Simulation summary

PBEsol predicts that In₂GeCl₆ (P-3m1) has a computed band gap of 1.08 eV.
PBEsol gives Ir₃SiO₈ (Immm) a computed band gap of 0.00 eV.
DD-r2SCANH gives C₇H₈S (P2₁) (2 GPa) a computed band gap of 6.05 eV.
GLLB-SC predicts that sulfur dioxide (Aea2) (1 GPa) has a computed band gap of 4.43 eV.
GW (G₀W₀@r2SCAN) gives potassium hexafluorophosphate (R-3) ([0001], [11-20] shear strain component = +5.4%) a computed band gap of 12.69 eV.
M05 gives Se (C2/c) a computed band gap of 2.89 eV. As measured, Se (grey selenium) has a band gap of 1.8 eV (300 K).
rev-vdW-DF2 gives cinnabar-type mercuric oxide (ε_biax = -1.5% in the (10-10) plane) a computed band gap of 1.02 eV. In experiments on unstrained HgO (Pnma), the band gap is 2.2 eV (at an unstated temperature).
PBEsol predicts that Co₃Ga₂In₂ (R-3m) has a computed band gap of 0.00 eV.
HSE03 predicts that Ti₂IrAl₅ (C2/m) has a computed band gap of 0.00 eV.
r2SCAN predicts that CsRbMgCrH6 (P3m1) (spins ferromagnetic) has a computed band gap of 0.58 eV.
HSE06 gives Ta3FePt (Cmme) a computed band gap of 0.00 eV.
HSE06 gives Al₂B₆N₅P₃ (P3m1) a computed band gap of 1.02 eV.
HSE06 gives Au₂CO₃ (P2₁/m) a computed band gap of 1.58 eV.
HSE06+D3(BJ) predicts that Bi2Te3-type indium(III) telluride (R-3m) (0.5 GPa) has a computed band gap of 0.00 eV. Measurements on In2Te3 (α, F-43m) at ambient pressure find a band gap of 1.1 eV (298 K).
HSE06 gives Cs₂Li₂RhO₄ (Immm) ((001) in-plane biaxial strain of +3%, no out-of-plane cell relaxation) (remark: doubtful: the k-points may have missed a band edge, or a crossing of bands) a computed band gap of 1.88 eV.
PBEsol predicts that elpasolite Cs₂NaBiBr₆ has a computed band gap of 2.99 eV.